- AgYGaSn (space group Pmmm), using the MgYGaSn cell parameters: r2SCAN average nearest-neighbor distance 3.112 Å, average Ag-site bond length (12 nearest neighbors) 3.167 Å
- delafossite AgAlO2 (space group R-3m), +1.5% shear, axes [0001] and [11-20]: r²SCAN+D4 average electronic part of the relative permittivity 5.332, static refractive index n(0) averaged over directions 2.309
- Mg3CuAl3Ge2 (space group P-62m): HSE06 (remark: doubtful: it includes the strain energy of another functional's geometry) ΔEf -0.18 eV/atom
- Tl2HgSiSe4 (space group I-42m), +3% biaxial strain in the (100) plane: MN12-SX theoretical band-gap energy 1.94 eV
- Pb3Zn2SeSTe3 (space group Cm): r2SCAN vt (polycrystal) 1.302 km s⁻¹, θD from the mean sound velocity 136.2 K
- CuCN (space group P6mm), using the AuCN cell parameters: rVV10 (remark: without LO-TO splitting) highest-frequency Γ mode without LO–TO splitting 2069 cm-1
- MgAsO3 (space group R-3): PBEsol (remark: doubtful: two programs disagree under PBEsol) static dielectric constant 123.8
- Hf2ZrIr6Pt3 (space group C2/m), -1.5% biaxial strain in the (001) plane: r2SCAN cell volume per atom 15.2 A^3/atom
- Ba2V2Se2OF2 (space group I4/mmm), -0.75% axial strain in the [100] direction: PBEsol+DMFT (remark: not the ground state) largest long-lived d-shell local moment in the paramagnetic state 2.906 μ_B, max. instantaneous d moment 3.010 μ_B
- KRbZnSnTe4 (space group I222): PBEsol (remark: doubtful) static dielectric constant 12.7
- AuCdAlS3 (space group Cm): TASK electron effective mass m* 0.26 m0
- K2PbBr4 (space group C2/m): r2SCAN cell volume per atom 36.2 A^3/atom
- MoMn2Pt (space group P4/mmm): PBEsol crystallographic density Dx 12.93 g/cm^3, average nearest-neighbor distance 2.608 Å, cell length a 3.793 Å, c-axis lattice parameter 3.580 Å, average Mo-site bond length (12 nearest neighbors) 2.632 Å
- face-centered cubic Pd, +1.2% axial strain in the [110] direction: LDA cell volume per atom 14.1 A^3/atom [experiment: unstrained Pd (Fm-3m): volume = 14.75 Å³/atom (diffraction)]
- pilsenite (Bi4Te3): PET-OMAD-S (machine-learned potential) VRH shear modulus G 15.60 GPa, Young's modulus (Voigt–Reuss–Hill average) 40.74 GPa, elastic constant C11 51.81 GPa, elastic constant C12 19.95 GPa, elastic constant C13 30.82 GPa, elastic constant C33 50.17 GPa
- CsHF (space group C2/m), -0.75% axial strain in the [100] direction: r2SCAN theoretical band-gap energy 6.21 eV
- NbTe (space group P-6m2): LDA (remark: without LO-TO splitting) highest-frequency Γ mode without LO–TO splitting 243 cm-1
- LaP2O4I (space group P4/mmm): PBEsol theoretical band-gap energy 0.00 eV
- ordered In0.5Al0.25Ga0.25S (space group C2): PBEsol aggregate compressional wave velocity VP 3.041 km s⁻¹, vt (polycrystal) 1.620 km s⁻¹, θD from the mean sound velocity 188.7 K
- B2 PdCu (space group Pm-3m), -1.5% biaxial strain in the (111) plane, other dimensions held: LDA (remark: without LO-TO splitting) highest-frequency Γ mode without LO–TO splitting 251 cm-1
- ordered InP0.2As0.8 (space group I-4m2), ε_biax = -1.2% in the (001) plane: SevenNet-l3i5+D3(BJ) (machine-learned potential) (remark: without LO-TO splitting) highest-frequency Γ mode without LO–TO splitting 324 cm-1
- CsYIn2Br6 (space group R3), using the CsLaIn2Br6 cell parameters: GW (G0W0@r²SCAN) theoretical band-gap energy 5.40 eV
- InGa2N3 (space group Imm2): B1WC theoretical band-gap energy 1.76 eV
- ordered Mg0.4Zn0.6Se0.6Te0.4 (space group R3m): PBEsol electron effective mass m* 0.11 m0